Formula, Space group, Functional, Volume per atom [Å³/atom], experiment
Cd3BeTe4, R3m, SevenNet-l3i5 (machine-learned potential), 33.0, -
S (sulfur), C2/c, rev-vdW-DF2, 24.2, "S (Fddd): volume = 25.76 Å³/atom (298 K, diffraction)"